Simulation summary

Q: What does r²SCAN give for a (11-24) slab of YNiPb (No. 186) (spin-unpolarized)?
A: The surface energy is 1.08 J/m2.

Q: What does r2SCAN+rVV10 give for SmGaSb2 (C2221)?
A: The volume is 25.9 Å³/atom.
As measured, it has a volume of 25.77 Å³/atom (295 K, diffraction).

Q: What does r²SCAN give for a (20-1) slab of Pd5Si2 (No. 15)?
A: The work function is 5.02 eV.

Task: estimate the HSE06 result for ZrAuIn (No. 216).
Answer: calculated least direct gap 0.89 eV and calculated band gap with spin-orbit coupling 0.59 eV

Q: What does RPBE give for a (11-20) slab of CdAlSbTe (No. 160)?
A: The adsorption energy of H by RPBE is 0.45 eV.

Task: estimate the r²SCAN result for HfZr2N (No. 20).
Answer: mean surface energy of the equilibrium shape 2.06 J/m², flatness of the equilibrium shape 1.039, elongation of the equilibrium shape 1.08, sphericity of the equilibrium shape 0.95 and formation energy of a 5 nm particle -0.752 eV per atom

Q: What does r2SCANh give for Sc16W16PN47 (No. 1)?
A: The magnetic moment is 0.00 μB/atom.

Task: estimate the r²SCAN result for the (201) surface of Zr2Nb2C3 (C2/m).
Answer: surface energy 2.36 J/m2

Task: estimate the r²SCAN result for HfMnSb2 (No. 164).
Answer: largest atomic moment 4.07 μB, magnetisation 0.53 T, size of the spin polarisation at Fermi level 10 % and lead of parallel spins over the best other order 17 meV per magnetic atom

Task: estimate the r²SCAN result for SmCoB (No. 129).
Answer: shear modulus 53 GPa and Young's modulus 132 GPa

Task: estimate the r²SCAN result for K4UO5 (P-1).
Answer: energy of a vacancy of O in a face 4.37 eV

Task: estimate the r²SCAN result for a (10-12) slab of PrAl2Si2 (No. 164).
Answer: surface energy 0.91 J/m2

Task: estimate the r2SCAN+rVV10 result for Li2TcF6 (No. 162).
Answer: volume 10.2 Å³/atom

Task: estimate the r2SCAN+rVV10 result for a (100) slab of MgTi3N4 (No. 139).
Answer: surface energy 1.66 J/m2

Q: What does G₀W₀@r2SCAN give for magnesium cyanamide (No. 166)?
A: The calculated least direct gap by G0W0 with spin-orbit coupling is 7.23 eV and the calculated excess of the least direct gap over the band gap by G0W0 with spin-orbit coupling is 0.50 eV.

Task: estimate the GGA-PBEsol result for a (111) slab of Sr2CuGeSi2 (No. 69).
Answer: surface energy 0.92 J/m2